Calculated properties

With r2SCAN, we obtain for SnNiPd2 (P4/mmm, tetragonal) a bulk modulus of 173 GPa.
With PBEsol, we obtain for CoSr2O2ClI (I4mm, tetragonal) a net moment of 0.3 μB/atom.
Calculations on RbPbBr3 (R-3c) with HSE06 yield a computed smallest direct gap of 2.848 eV.
Calculations on C4H9NO4Se (Pc, monoclinic) ((001) in-plane biaxial strain of -0.8%) with HSE06+D3(BJ) (remark: doubtful) yield a mean electron mass of 2.60 m_e.
Calculations on Lu4AgLi3Te8 (P-3m1, trigonal) with SCAN (remark: doubtful: it includes the strain energy of another functional's geometry) yield an energy of formation of -1.3 eV/atom.
With PBEsol, we obtain for CuSrS2 (Cmcm, orthorhombic) a density of states within about 0.2 eV of the Fermi level of 0.143 states/eV per atom.
With PBEsol, we obtain for CdLi2Si (Fm-3m, cubic) an energy of formation of -0.2 eV/atom.
Calculations on hcp Ni (+3% [0001] uniaxial strain, lateral dimensions fixed) with r2SCAN yield a density of states within about 0.2 eV of the Fermi level of 1.746 states/eV per atom, a mean Fermi velocity of 2.486 10⁵ m/s, a spin polarisation near the Fermi level of -84.04 % and a largest spin moment on one atom of 0.769 μB. Experimentally, unstrained Ni (Fm-3m) has an ordered moment of 0.62 μB (for Ni, neutron scattering).
With optPBE-vdW, we obtain for AgPdHf (I4mm, tetragonal) (uniaxial strain ∥ [110]: -1%) a density of states within about 0.2 eV of the Fermi level of 0.398 states/eV per atom, a mean Fermi velocity of 5.138 10⁵ m/s, an energy relative to the unstrained cell of 1.245 meV/atom and a uniaxial stress, positive in tension of -2.169 GPa.
With r2SCAN, we obtain for Cd8La2SrBa5 (I4/mmm, tetragonal) a density of 5.750 g/cm³, a mean distance to the nearest neighbour of 3.518 Å, a lattice constant a of 5.816 Å, a lattice constant c of 33.31 Å and a mean distance from the Cd site to its first shell of neighbours of 3.733 Å.
With PBEsol+DMFT, we obtain for Ta4Ru (I4/m) a computed band gap of 0.0 eV.
With PBEsol+U+D3(BJ), we obtain for LuSc2ZnN (P4/mmm) a lowest optical phonon at the zone centre (negative if imaginary) of 112.5 cm⁻¹.
Calculations on SnCuNi2 (P4/mmm, tetragonal) with PBEsol yield a density of states within about 0.2 eV of the Fermi level of 0.553 states/eV per atom, a mean Fermi velocity of 4.606 10⁵ m/s and an energy relative to the Fm-3m structure of 20.64 meV/atom.
With LDA, we obtain for Cs2NaVI6 (P-3m1) (+4.5% shear strain between [1-100] and [0001]) a spin polarisation near the Fermi level of 100 % and a largest spin moment on one atom of 1.876 μB.
Calculations on C14H14N4O4 (P-1) (at 2 GPa) with rVV10 yield a lowest optical phonon at the zone centre (negative if imaginary) of 87.00 cm⁻¹.
Calculations on Hf3Si3N8 (C2, monoclinic) ((001) in-plane biaxial strain of -0.5%) with PBEsol yield a volume of 11 Å³/atom.